Simulation summary

| crystal | symmetry | system | method | calculated bandgap [eV] | observed |
|---|---|---|---|---|---|
| (110) cubic boron nitride surface | - | film thickness 14.0 Å | HSE06@PBE | 3.98 | bulk BN (zincblende, F-43m): band gap 6.4 eV (300 K, indirect) |
| gamma-Si3N4 | Fd-3m | - | PBE0 | 5.43 | band gap 4.85 eV (powder, soft X-ray emission and absorption) |
| ordered Hf0.5Zr0.5SnSi2O8 | #115 | - | HSEsol | 4.17 | - |
| ordered WS1.5Se0.5 | #26 | - | GLLB-SC | 1.31 | - |